Mg2SnPbPAs3 (P1) / PET-OMAD-S (machine-learned potential) / bulk modulus: 47 GPa
MgSc2Zr (P4mm) / LAK / energy of formation: 0.00 eV per atom
TiMo5CuAg (Pmm2) / PBEsol (remark: doubtful) / electron-phonon coupling constant λ: 1.646 / electrons' mean free path at 300 K: 1.014 nm
SrZnO2 (R-3m) / DD-r²SCANH / theoretical band gap: 5.09 eV [expt.: SrZnO2 (Pnma): band gap = 3.95 eV (nanostructure, optical absorption edge)]
ordered IrPTe0.75S0.25 (R3), +3% biaxial strain in the (0001) plane / MACE-MPA-0 (machine-learned potential) / energy relative to the unstrained cell: 26.53 meV/atom / mean in-plane stress, positive in tension: 7.250 GPa
PdAgC2 (R-3m) / HSE06 / theoretical band gap: 0.00 eV
TaSi2C3 (P3m1), +2% uniaxial strain along [0001] / PBEsol / lowest optical phonon at the zone centre (negative if imaginary): 83.56 cm⁻¹
Ga2Al2N3P (P3m1), +2.4% uniaxial strain along [1-100] / r2SCAN / theoretical band gap: 0.00 eV